Simulation summary

In experiments on Sb2O3 (Fd-3m), the volume is 17.17 Å³/atom (diffraction). According to PBE+D3, Sb2O3 (Fd-3m) has a cell volume per atom of 17.1 Å3/atom.

At the r²SCAN+rVV10 level, CuV2S4 (Fd-3m) shows a m_spin(Cu) of 0.12 Bohr magnetons and a m_spin(V) of 1.46 Bohr magnetons.

According to revPBE+D3, V2CAs MAX phase has a formation enthalpy of -0.63 eV/atom.

In experiments on Ca5(PO4)3F (P63/m), the volume is 12.55 Å³/atom (diffraction). According to MS2, Ca5(PO4)3F (pentacalcium fluoride triphosphate) (P63/m) has a cell volume per atom of 12.4 Å3/atom.

In experiments on Pb5Ge3O11 (P3), a = 10.229, c = 10.663 Å (298 K, diffraction). According to DFT-r2SCAN, Pb5Ge3O11 (PGO) (P3) has a lattice parameter a of 10.297 Å and a unit-cell edge length c of 10.740 Å.

Experimentally, As2S3 (amorphous) has a longitudinal speed of sound of 2.6 km/s (298 K), a transverse speed of sound of 1.49 km/s (290 K) and a Debye temperature of 171 K (from elastic constants, sound velocities). According to optB86b-vdW, orpiment (As2S3) (P21/c) has a compressional wave velocity vp of 3.37 km/s, a vT of 2.04 km/s and a Debye temperature (ΘD) of 219 K.

Measurements on NaMnF3 (Pnma) find a = 5.747, b = 8.004, c = 5.548 Å (diffraction, on the paper's own axes). At the vdW-DF2 level, perovskite sodium trifluoromanganate shows a lattice parameter a of 5.832 Å, a lattice parameter b of 8.134 Å and a unit-cell edge length c of 5.602 Å.

In the lab, TiAg (P4/nmm) shows a formation enthalpy of -3.199 kJ/mol (powder, direct synthesis calorimetry). At the r²SCAN+rVV10 level, B11 TiAg (P4/nmm) shows a formation enthalpy of -0.06 eV/atom.

At the r²SCAN+rVV10 level, cubic CaZrO3 (Pm-3m) shows an atomisation energy per atom of 6.79 eV/atom.

According to r²SCAN+rVV10, Ba3V4O13 (C2/c) has an atomisation energy per atom of 6.15 eV/atom.

Experimentally, Pb2(VO)3(SeO3)5 (Pnma) has a volume of 14.74 Å³/atom (293 K, diffraction). According to LAK, Pb2(VO)3(SeO3)5 (Pnma) has a cell volume per atom of 15.1 Å3/atom.

At the RPBE level, Li2Mo2O5(SeO3)2 (Pmn21) shows a formation enthalpy of -1.49 eV/atom.

Measurements on CoB (Pnma) find a band gap of 0 eV (a metal, no gap). According to r²SCAN+rVV10, CoB (Pnma) has a computed band gap of 0.00 eV.

At the BLYP level, Cs2SO4 (Pnma) (remark: the highest polar mode's) shows a TO(Γ) frequency of 1037 1/cm.

According to HISS, CsCu2I3 (Cmcm) (cell and ions relaxed in r2SCAN+rVV10) has a computed minimum direct energy gap of 3.69 eV.

Experiment gives Hf3N4 (I-43d) a band gap of 1.8 eV (cubic Th3P4 type, nearly direct; spectroscopy combined with theory, soft X-ray spectroscopy). At the HSE06+D3 level, cubic Hf3N4 (I-43d) shows a computed band gap of 1.99 eV.